Computed values

[SevenNet-l3i5 (machine-learned potential)] NiFe [P42/mmc], started as Pmmm: total energy with respect to the P42/mmc structure = 0.00 meV/atom
[G0W0+BSE] NaLiWO4 [I-4, No. 82], using the NaLiCrO4 cell parameters: binding energy of the lowest Q = 0 exciton = 3.213 eV, lowest optically allowed excitonic transition energy = 5.376 eV, n(589 nm) with excitonic effects = 1.682
[DFT-PBEsol] TaRuCu4 [F-43m, No. 216]: DOS within ~0.2 eV of EF = 0.633 states/eV per atom, polycrystalline shear modulus in the Voigt-Reuss-Hill approximation = 86.91 GPa, Young's modulus (Voigt–Reuss–Hill average) = 231.1 GPa, elastic stiffness constant C11 = 370.0 GPa, elastic stiffness constant C12 = 154.4 GPa, elastic stiffness constant C44 = 75.21 GPa
[CHGNet 0.3.0+D3(BJ) (machine-learned potential)] CO2 [Pbcn], at 3 GPa: volume per atom = 11.5 Å3/atom; vs experiment: CO2 (Pa-3) at ambient pressure: volume 14.82 Å³/atom (150 K, diffraction)
[DFT-r2SCAN] Co2PtCu4 [P1, No. 1]: cell parameter a = 4.400 angstrom, b = 4.485 angstrom, unit-cell edge length c = 4.498 angstrom, calculated density = 11.14 g/cm^3, mean distance to the closest neighbouring atom = 2.507 angstrom
[B3LYP] SbTaO4 [Cmc2_1, No. 36]: calculated band gap Eg = 4.18 eV; vs experiment: SbTaO4 (phase not stated): band gap 3.7 eV (powder)
[DFT-PBEsol] GdGa2 [P6/mmm, No. 191], uniaxial strain ε = +3% along [1-100]: volume per atom = 20.8 Å3/atom; vs experiment: unstrained GdGa2 (P6/mmm): volume 21.30 Å³/atom (diffraction)
[PET-OMAD-S (machine-learned potential)] Rh3Zn2As [P-3m1, No. 164]: elastic stiffness constant C44 = 50.40 GPa, νH = 0.364, aggregate compressional wave velocity VP = 4.987 km/s, S-wave velocity of the polycrystalline material = 2.308 km/s, Debye characteristic temperature from elastic data = 326.1 K
[MS0] Hf2N2Se [P63/mmc]: volume per atom = 14.7 Å3/atom
[MS-B86bl] IrMoO5 [Amm2]: DOS within ~0.2 eV of EF = 0.249 states/eV per atom
[MACE-MPA-0 (machine-learned potential)] ZrNi7 [P-6m2, No. 187]: elastic stiffness constant C44 = 55.40 GPa, νH = 0.351, aggregate compressional wave velocity VP = 5.460 km/s, S-wave velocity of the polycrystalline material = 2.618 km/s, Debye characteristic temperature from elastic data = 382.1 K
[r2SCAN+SOC] Nb3TiGe2Sn2 [P3m1]: volume per atom = 19.7 Å3/atom